| Compound | Symmetry | Case | Method | Remark | Result | expt. |
|---|---|---|---|---|---|---|
| HfZr5CN5 | #8 | - | PET-MAD-S 1.6 (machine-learned potential) | - | bulk elastic modulus 209 GPa | - |
| L12 AuCu3(111) slab | - | 8.7-Å-thick slab | DFT (PBE) | - | calculated band gap 0.0 eV | bulk AuCu3 (Pm-3m): band gap = 0 eV (a metal, no gap) |
| Al3NPAs | #44 | Sn_Al (site 1 of 3), substituted fraction x = 1/15 | DFT (PBEsol) | - | energy of substitution 1.7 eV | - |
| Al3InP4 | #215 | - | CHGNet 0.3.0 (machine-learned potential) | - | volume 22 Å^3/atom | - |
| alpha-germanium selenide | - | sheet, 2L | rev-vdW-DF2 | - | E_vac − E_VBM 4.7 eV | GeSe (orthorhombic (GeS-type, Pnma)): ionisation energy = 5.47 eV (photoemission) |
| In3P2As(11-20) slab | #156 | 8.4-Å-thick slab | r2SCAN meta-GGA | - | mean NN distance 2.546 Å; separation of the film's two opposite outermost atomic planes 7.078 Å; minimum distance between any two atoms 2.516 Å | - |
| TaNbN2 | P-6m2 | (11-20) surface, 4.4 Å film | DFT-LDA | - | mean NN distance 2.084 Å; separation of the film's two opposite outermost atomic planes 2.759 Å; minimum distance between any two atoms 2.031 Å | - |
| ZnHgSTe(11-20) slab | #160 | 6.5-Å-thick slab | PBE+D3 | doubtful: it includes the strain energy of another functional's geometry | specific surface energy 0.5 J m-2 | - |
| Cu3In2AlO6(100) slab | #12 | 14.1-Å-thick slab | DFT (PBEsol) | - | E_vac − E_VBM 5.7 eV | - |
| NbMoC2 | #164 | - | DFT (PBEsol) | - | near-Fermi-level density of states (DOS, window half-width ≈ 0.4 eV) 0.585 states/eV per atom | - |
| Zn2SSe(010) slab | #26 | 20.5-Å-thick slab | DFT-LDA | - | calculated minimum direct energy gap 1.810 eV | - |
| GeSiC(010) slab | #44 | 5.1-Å-thick slab | PBE+D3(BJ) | - | calculated band gap 0.0 eV | - |